We ran DFT (PBEsol) on pyrochlore Sc<sub>2</sub>Si<sub>2</sub>O<sub>7</sub> (Fd-3m, no. 227) and found that its volume is 9.1 Å^3/atom. Experimentally, Sc2Si2O7 (C2/m) has a volume of 11.47 Å³/atom (diffraction).
We ran r2SCAN meta-GGA on Ca<sub>2</sub>GeO<sub>4</sub> (I4/mmm, no. 139) (at 16 GPa) and found that its volume is 10.8 Å^3/atom. When Ca2GeO4 (Pnma) at ambient pressure is measured, the volume is 14.46 Å³/atom (295 K, diffraction).
When Sc<sub>3</sub>FeGa<sub>3</sub>Ge<sub>2</sub> (P-62m, no. 189) is calculated with SevenNet-l3i5 (machine-learned potential), the volume is 17.1 Å^3/atom.
When Pb<sub>2</sub>Cd<sub>2</sub>ZnSe<sub>5</sub> (Cm, no. 8) is calculated with MACE-MPA-0 (machine-learned potential), the volume is 31.7 Å^3/atom.
We ran DFT (PBEsol) on IrYF<sub>6</sub> (R-3, no. 148) (remark: doubtful) and found that its volume is 16.5 Å^3/atom.
When Nb<sub>3</sub>Te<sub>2</sub> (I4/mmm, no. 139) (+0.75% uniaxial strain along [110]) is calculated with r²SCAN+D3(BJ), the volume is 22.3 Å^3/atom.
We ran PET-OMAD-S (machine-learned potential) on Rb<sub>3</sub>KCu<sub>2</sub>Sb<sub>2</sub> (Pm, no. 6) (-3.6% uniaxial strain along [100]) and found that its volume is 33.8 Å^3/atom.
When Ti<sub>3</sub>AlN<sub>2</sub> MAX phase is calculated with r²SCAN+rVV10, the volume is 11.8 Å^3/atom.
We ran SevenNet-0 (machine-learned potential) on LaIrZn (P-62m, no. 189) and found that its volume is 21.1 Å^3/atom.
We ran DFT (PBEsol) on TaTi3Si4C8 (R3m) and found that its volume is 11.7 Å^3/atom.
We ran rev-vdW-DF2 on HgGaCl<sub>4</sub> (P-1, no. 2) and found that its volume is 26.9 Å^3/atom.
When Sr<sub>3</sub>Ta<sub>2</sub>O<sub>8</sub> (R-3m, no. 166) (+1% uniaxial strain along [1-100]) is calculated with DFT (PBEsol), the volume is 15.7 Å^3/atom.
When As<sub>2</sub>S<sub>3</sub> (P-1, no. 2) (-1% biaxial strain in the (001) plane) is calculated with MACE-MPA-0+D3(BJ) (machine-learned potential), the volume is 23.7 Å^3/atom. When unstrained As2S3 (P-1) is measured, the volume is 24.42 Å³/atom (diffraction).
We ran r2SCAN meta-GGA on Ta<sub>2</sub>WN<sub>3</sub> (P-6, no. 174) and found that its volume is 11.3 Å^3/atom.
When InAlAs<sub>2</sub> (P3m1, no. 156) is calculated with SevenNet-0 (machine-learned potential), the volume is 26.5 Å^3/atom.
We ran AM05 on BaZrSe3 (I4/mcm) and found that its volume is 27.7 Å^3/atom.
When WPtNi<sub>2</sub>Al<sub>4</sub> (R3m, no. 160) is calculated with HSE06 hybrid DFT, the volume is 13.3 Å^3/atom.
When C15 TaCo2 (Fd-3m) is calculated with MACE-MPA-0 (machine-learned potential), the volume is 12.7 Å^3/atom. When it is measured, the volume is 12.59 Å³/atom (diffraction).
When NaBi<sub>2</sub>TaO<sub>6</sub> (R3, no. 146) (R3 order with 100% unlike pairs) is calculated with HSE06 hybrid DFT, the volume is 14.5 Å^3/atom.
We ran HSE06 hybrid DFT on Pt2NiSi3 (R3m) (-1% biaxial strain in the (11-20) plane) and found that its volume is 15.1 Å^3/atom.
We ran rev-vdW-DF2 on PbS (P63mc) and found that its volume is 29.5 Å^3/atom. As measured, PbS (Fm-3m) has a volume of 25.86 Å³/atom (120 K, diffraction).
When Sc<sub>2</sub>InS (R3m, no. 160) is calculated with DFT (PBEsol), the volume is 20.3 Å^3/atom.
When Cu<sub>2</sub>MnSiS<sub>3</sub>Se (Cm, no. 8) (at 7.5 GPa) is calculated with PET-OMat-S (machine-learned potential), the volume is 17.8 Å^3/atom.
We ran GFN1-xTB (tight binding) on Si<sub>5</sub>Ge<sub>6</sub>C (P3m1, no. 156) and found that its volume is 21.5 Å^3/atom.